Simulation summary

## SnPtGe (tin platinum germanide) [F$\bar{4}$3m], (110) surface plane, 6.6 Å film
HISS results
electron work function: 4.7 eV

## MnAu2Zn, (110) film, about 9 Å thick
r2SCAN meta-GGA results
electron work function: 4.6 eV

## Cr$_{3}$N$_{2}$ (chromium nitride), (0001)-oriented film, about 7 Å thick, with O for the outermost N
BLYP results
electron work function: 4.8 eV

## intermetallic Ir$_{5}$Pt [Cmmm], (010) surface plane, 5.8 Å film
vdW-DF-cx results
electron work function: 5.2 eV

## intermetallic Co$_{5}$Pd [P4/mmm], (110) surface plane, 5.4 Å film
AM05 results
electron work function: 4.6 eV

## Zr5RuCo4 [P4/mmm], (110) surface, 6.7 Å film
r2SCAN meta-GGA results
electron work function: 4.1 eV

## intermetallic MgScPd$_{4}$Ga$_{2}$ [R$\bar{3}$m], (10$\bar{1}$0) surface plane, 3.8 Å film
GGA-PBEsol results
electron work function: 3.8 eV

## intermetallic Ni$_{4}$Al [I4/m], (001) surface plane, 7.1 Å film
r2SCAN meta-GGA results
electron work function: 4.8 eV

## intermetallic NiCu$_{2}$Al$_{2}$, (0001)-oriented film, about 10 Å thick (on the ordered crystal's own axes)
GGA-PBEsol results
electron work function: 4.2 eV

## intermetallic Zr$_{3}$Zn$_{4}$In$_{2}$ [C2/m], (110) surface plane, 7.9 Å film
r2SCAN meta-GGA results
electron work function: 4.2 eV

## LaMnSi [P4/nmm], (100) surface, 8.0 Å film
GGA-PBEsol results
electron work function: 2.9 eV
experiment: LaMnSi (P4/nmm): work function = 3.2 eV

## Li$_{2}$PtO$_{3}$ (lithium platinum oxide) [C2/m], (010) surface plane, 4.5 Å film
HISS results
remark: doubtful: the run may have ended in a false, metastable or unconverged electronic or spin state
electron work function: 5.4 eV

## intermetallic RhNi$_{4}$ [I4/mmm], (110) surface plane, 7.2 Å film
optPBE-vdW results
electron work function: 5.2 eV

## Ti6Co7 [R-3m], (10-11) surface, 8.1 Å film
r2SCAN meta-GGA results
remark: doubtful
electron work function: 4.0 eV

## intermetallic Ni$_{5}$Cu [P$\bar{6}$m2], (11$\bar{2}$0) surface plane, 7.4 Å film
HSE06 hybrid DFT results
remark: doubtful: the cells may be in different spin or electronic states, so their differences needn't come from the stated change
electron work function: 4.1 eV

## intermetallic HfNbIn [I4mm], (110) surface plane, 22.6 Å film
GGA-PBEsol results
electron work function: 4.5 eV

## intermetallic In$_{4}$Bi [C2/m], (001) surface plane, 5.5 Å film
GGA-PBEsol results
remark: doubtful
electron work function: 3.9 eV

## VWS4 [Pmma], nanosheet, 2 layers thick
optB88-vdW results
electron work function: 6.1 eV

## Ge3 Nb1 Si1 Ti1 [C2], (100) surface plane, 6.4 Å film
r²SCAN+SOC results
electron work function: 4.3 eV

## intermetallic Sc$_{3}$Ir$_{2}$In$_{3}$ [P$\bar{6}$2m], (10$\bar{1}$0) surface plane, 6.4 Å film
r²SCAN+D3(BJ)-ATM+SOC results
electron work function: 3.7 eV

## intermetallic V$_{7}$Co$_{6}$ [R$\bar{3}$m], (10$\bar{1}$1) surface plane, 8.0 Å film
r2SCAN meta-GGA results
electron work function: 4.4 eV

## BaInGa$_{2}$Ge (barium indium gallium germanide) [C2], (100) surface plane, 9.7 Å film
DFT-LDA results
electron work function: 3.8 eV

## Nb5Te4 [I4/m], (101) surface, 3.4 Å film
DFT-LDA results
electron work function: 4.3 eV

## NiSi (nickel silicide) [Pmmn], (010) surface plane, 9.8 Å film
GGA-PBEsol results
electron work function: 5.0 eV
experiment: NiSi (Pnma): work function = 4.84 eV